DFT results

formula & space group & system & expt. & theory & remark & volume [Å³/atom] \\
\hline
CaIrSn & #129 & at 1.5 GPa & - & r2SCAN & - & 22.7 \\
3R-NbSe2 & #160 & -1% equibiaxial strain in (0001) & unstrained NbSe2 (R3m): volume 21.62 Å³/atom (diffraction) & r2SCAN+D3(BJ) & - & 21.7 \\
Pb5ZnS6 & #164 & - & - & HSE06 & - & 24.7 \\
CaAl2O4 & #11 & - & CaAl2O4 (P21/c): volume 12.73 Å³/atom (diffraction) & MACE-MPA-0 (machine-learned potential) & - & 10.7 \\
BaSrNF & R3m & - & - & PBEsol & - & 20.2 \\
chalcopyrite GaAlAs2 & - & - & - & PBEsol & - & 22.8 \\
TiRh2Ni & #123 & - & - & GAM & - & 13.6 \\
HgZnSe2 & #8 & - & - & Stillinger-Weber (force field) & - & 25.3 \\
Nb2Au3 & Immm & - & - & HSEsol & - & 16.8 \\
ZnGeO3 & #38 & +1% uniaxial deformation along [010] & - & SevenNet-l3i5 (machine-learned potential) & - & 14.9 \\
Ta2VCo2Ru & #12 & - & - & r2SCAN+rVV10 & - & 13.6 \\
Cr2Ni & #227 & - & - & PBEsol & - & 11.3 \\
C2HgN2 & I-42d & at 0.5 GPa & C2HgN2 (I-42d) at ambient pressure: volume 20.90 Å³/atom (diffraction) & r2SCAN+D3(BJ) & - & 19.2 \\
InGaN2 & R-3m & at 6 GPa & - & GFN1-xTB (tight binding) & - & 12.0 \\
CdS & #160 & - & CdS (F-43m): volume 24.81 Å³/atom (diffraction) & PBEsol & - & 24.7 \\
B1 ZnO & - & - & ZnO (P63mc): volume 11.90 Å³/atom (298 K, diffraction) & rVV10 & - & 10.3 \\
Sr3CaN4H2 & #1 & - & - & PBEsol & - & 16.6 \\
Pb2Nb2O7 & #12 & - & - & optPBE-vdW & doubtful: it relaxed to a cell whose proportions differ from the given one's by over 8% & 16.7 \\
TiIr2Cu & #139 & - & - & LDA & - & 13.4 \\
Zn3PBrI2 & #6 & - & - & PBEsol & - & 27.9 \\
NbRuMo2 & #216 & - & - & PET-OMAD-S (machine-learned potential) & - & 15.3 \\
Pd3Nb2O8 & P-1 & - & - & r2SCAN & - & 13.4 \\
Cd3Hg2S4Te & #44 & - & - & LDA & - & 26.2 \\
Zr2RuHg & #123 & - & - & PBEsol & - & 18.9 \\
LaMo2B2N & I4/mmm & - & - & r2SCAN & - & 13.6 \\
SrThI6 & #148 & - & - & PBEsol & - & 44.9 \\
β-V2O5 & - & - & V2O5 (Pmmn): volume 12.65 Å³/atom (diffraction) & SCAN+rVV10 & - & 11.0 \\
PtAuCuZn & Pmmm & - & - & SevenNet-l3i5 (machine-learned potential) & - & 14.8 \\
Ba3SrCa2F6 & #12 & - & - & r2SCAN+SOC & - & 27.0 \\
Mg4PdAl & #97 & - & - & PET-OMAD-S (machine-learned potential) & - & 19.4 \\
Cd3PbSe4 & #160 & - & - & PBEsol & - & 30.4 \\
Rh2Fe3 & #139 & - & - & HSE06 & - & 13.3 \\